{"compound": "CaO", "space_group": "P63/mmc", "method": "r2SCAN", "atomic volume [Å3/atom]": 16, "experiment": "CaO (Fm-3m): volume 13.97 Å³/atom (293 K, diffraction)"}
{"compound": "Ag2AuSr", "space_group": "R3m", "method": "PET-OMat-S (machine-learned potential)", "atomic volume [Å3/atom]": 25}
{"compound": "CoB", "space_group": "I41/amd", "method": "r²SCAN+rVV10", "atomic volume [Å3/atom]": 8, "experiment": "CoB (Pnma): volume 7.86 Å³/atom (diffraction)"}
{"compound": "V2ScB6", "space_group": "P6/mmm", "method": "SevenNet-l3i5 (machine-learned potential)", "atomic volume [Å3/atom]": 8}